Calculated properties

* FeNbO4 (Pnc2), in the unit cell of ScNbO4: BLYP+U net moment 0.83 μB/atom
* WRu (Pm-3m), in the unit cell of TiRu: LDA (remark: doubtful) net moment 0.00 μB/atom
* MgCdCu2O4 (R3m): TASK net moment 0.25 μB/atom
* Mn3Pt (Pm-3m): r2SCAN net moment 2.66 μB/atom
* CrNi5 (P4/mmm): r2SCAN net moment 0.62 μB/atom
* Cs2MoOCl5 (I4mm): TASK net moment 0.11 μB/atom
* ScMnCo4 (F-43m), in the unit cell of YMnCo4: HSE06 net moment 1.76 μB/atom
* HoCo3B2 (P6/mmm), +3% [11-20] uniaxial strain: PBEsol+SOC (remark: doubtful: the cells may be in different spin or electronic states, so their differences needn't come from the stated change) net moment 0.67 μB/atom; vs lab value: unstrained HoCo3B2 (P6/mmm): saturation moment per atom = 1.627 μB (magnetization at 4.2 K up to 7 T)
* EuTi2Ir2 (I4/mmm): HSE12s net moment 1.47 μB/atom
* Mg2ZnCu2O5 (Imm2): LDA net moment 0.20 μB/atom
* CoFCl (P21/m): HISS net moment 1.00 μB/atom
* L21 MnCo2Al, +2.4% biaxial strain parallel to (111), zero out-of-plane strain: PBEsol+SOC net moment 1.01 μB/atom; vs lab value: unstrained MnCo2Al (Fm-3m): saturation moment per atom = 1.002 μB (polycrystal, 4.2 K, magnetisation at 70 kOe)
* L12 Fe3Ga: PBEsol+SOC net moment 1.74 μB/atom
* MoRuIrO6 (P3m1), +1% biaxial strain parallel to (0001), zero out-of-plane strain: PBEsol+U net moment 0.22 μB/atom
* CoPdNi4 (F-43m): PBEsol+SOC (remark: doubtful) net moment 0.76 μB/atom
* MoN2F4 (P-1), +1.6% [100] uniaxial strain: LDA net moment 0.29 μB/atom